When tetragonal LuTaO₄ in I4̄m2, no. 119 is calculated with DFT-LDA, the frequency of the lowest Γ-point optical mode (negative values denote imaginary frequencies) is 68.75 cm-1, the orientationally averaged electronic relative permittivity εr,∞ is 4.495, the n_avg (long-wavelength limit, mean over directions) is 2.120 and the ne − no is -0.102. As measured, LuTaO4 (M'-type fergusonite, P2/a, P2/c) has an electronic permittivity of 4.18 (ceramic, 300 K, infrared reflectivity fit). We ran SevenNet-0 (machine-learned potential) on a 2D slab of BiTeCl (+1.6% uniaxial strain along a shortest lattice vector, other dimensions held) and found that its frequency of the lowest Γ-point optical mode (negative values denote imaginary frequencies) is 53.89 cm-1. When hexagonal WS₂ in P6₃/mmc, no. 194 (+3.6% biaxial strain in the (0001) plane) is calculated with PBE+D3(BJ), the frequency of the lowest Γ-point optical mode (negative values denote imaginary frequencies) is 26.08 cm-1 and the orientationally averaged electronic relative permittivity εr,∞ is 12.18. In experiments on unstrained WS2 (3R, R3m), the electronic permittivity is 6.8 (along c, from reflectance at 0.83 um, at liquid-nitrogen temperature). When cubic TaMoW₂ in F4̄3m, no. 216 is calculated with DFT (PBEsol), the frequency of the lowest Γ-point optical mode (negative values denote imaginary frequencies) is 172.2 cm-1. When Cd2SSe in P-6m2 (+2.4% biaxial strain in the (0001) plane) is calculated with SevenNet-0 (machine-learned potential), the frequency of the lowest Γ-point optical mode (negative values denote imaginary frequencies) is 39.85 cm-1. We ran DFT (PBEsol) on tetragonal Y₂Al₃N₅ in I4/mmm, no. 139 and found that its frequency of the lowest Γ-point optical mode (negative values denote imaginary frequencies) is -267.4 cm-1. We ran SevenNet-0 (machine-learned potential) on cubic ZrNbF₆ in Fm3̄m, no. 225 and found that its frequency of the lowest Γ-point optical mode (negative values denote imaginary frequencies) is -36.65 cm-1. When orthorhombic Cu₆GeGa in Pmm2, no. 25 is calculated with SevenNet-l3i5 (machine-learned potential), the frequency of the lowest Γ-point optical mode (negative values denote imaginary frequencies) is 80.41 cm-1. We ran DFT-LDA on rutile GeO₂ in P4₂/mnm, no. 136 and found that its frequency of the lowest Γ-point optical mode (negative values denote imaginary frequencies) is 143.9 cm-1. When Mg4AlSb in R-3m is calculated with PET-OMAD-S (machine-learned potential), the frequency of the lowest Γ-point optical mode (negative values denote imaginary frequencies) is 72.19 cm-1. When trigonal ordered Cd₀.₅Hg₀.₅BeS₂ in P3m1, no. 156 is calculated with MACE-MPA-0 (machine-learned potential), the frequency of the lowest Γ-point optical mode (negative values denote imaginary frequencies) is 34.18 cm-1. When cubic PbTiO₃ in Pm3̄m, no. 221 (started as Pmmm) is calculated with DFT (PBE), the frequency of the lowest Γ-point optical mode (negative values denote imaginary frequencies) is -181.3 cm-1 and the orientationally averaged electronic relative permittivity εr,∞ is 8.534. In the lab, PbTiO3 (P4mm) shows an electronic permittivity of 7 (300 K).